First-principles data

tetragonal SRO (I4/mcm) was studied in r2SCAN, where its spin wave stiffness equals 453 meV Å² and its exchange stiffness equals 6.0 pJ/m. In the lab, SrRuO3 (Pnma) shows a spin stiffness of 94.2 meV Å² (at 10 K, by inelastic neutron scattering, on coaligned single crystals). NdPtGe2 (Immm) was studied in r2SCAN, where its field gradient Vzz (Pt) equals 8.12 ×10²¹ V/m² and its field gradient's asymmetry (Pt) equals 0.88.